According to HSE, KRhSe₂ (space group P-3m1) has a calculated band gap of 1.81 eV. At the HSE level, Ga₃NP₂ (space group P6₃mc) shows a calculated band gap of 0.00 eV. According to OFR2, Li7TaO6 (space group R3) (-2.4% uniaxial strain along [0001]) has a calculated band gap of 4.52 eV. At the HSE level, LiSrZnF₆ (space group P312) shows a calculated band gap of 0.00 eV. At the r²SCAN+D4 level, Bi4Se4I3Cl (space group Cm) shows a calculated band gap of 1.55 eV. According to evGW0@r²SCAN, Si₂SSe₃ (space group Cm) has a calculated band gap of 3.82 eV. According to GGA-PBEsol, ZrNi2Si2 (space group I4/mmm) (+2.4% biaxial strain in the (001) plane) has a calculated band gap of 0.00 eV. At the r²SCAN-L level, rubidium hydrosulfide (space group I4/m) (on the lattice of CsHS) shows a calculated band gap of 3.33 eV. At the HSE03 level, indium tantalate (space group C2/m) shows a calculated band gap of 5.13 eV. According to HSE06+D3(BJ), PoTeSe₄ (space group P2/m) (+5.4% shear strain between [100] and [010]) has a calculated band gap of 0.51 eV. At the HSE level, wurtzite indium phosphide (space group P6₃mc) shows a calculated band gap of 1.47 eV. As measured, InP (P63mc) has a band gap of 1.42 eV (nanostructure, 300 K, photoluminescence). According to LDA, In₃AlN₄ (space group P-43m) (+1% biaxial strain in the (001) plane) has a calculated band gap of 0.60 eV. According to GW (G0W0@PBE), GaAl₂P₃ (space group C222₁) has a calculated band gap of 2.12 eV. At the HSE level, β-cristobalite silica (space group I-42d) (+1.5% biaxial strain in the (100) plane) shows a calculated band gap of 7.41 eV. As measured, unstrained SiO2 (phase not stated) has a band gap of 8.8 eV (approximate value). At the HSE level, Mg₂Cd₄SeSTe₄ (space group C2) shows a calculated band gap of 1.27 eV. According to r²SCAN, LiSbTe2 (space group R-3m) has a calculated band gap of 0.97 eV. At the HSE level, silver gallium telluride (space group R-3m) shows a calculated band gap of 0.00 eV. As measured, AgGaTe2 (chalcopyrite, I-42d) has a band gap of 1.32 eV (300 K). At the LDA level, LiBeAs (space group P4/nmm) (+3% biaxial strain in the (100) plane) shows a calculated band gap of 0.74 eV. According to PBEsol+SOC, BaAg₅ (space group F-43m) has a calculated band gap of 0.00 eV. According to rVV10, Nb2SeS3 (space group Cm) has a calculated band gap of 0.00 eV. At the HSE level, Cd₇Se₃Te₄ (space group R3m) shows a calculated band gap of 1.00 eV. At the r²SCAN+D3(BJ) level, Si₂Te₃S (space group Cm) shows a calculated band gap of 0.93 eV. According to r²SCAN+SOC, CaAg₂As₂ (space group I4/mmm) has a calculated band gap of 0.00 eV. At the B3LYP level, wurtzite GaP (space group P63mc) (+3% biaxial strain in the (11-20) plane) shows a calculated band gap of 2.34 eV. Experimentally, GaP (P63mc) has a band gap of 2.19 eV (nanostructure, film, 10 K, photoluminescence excitation).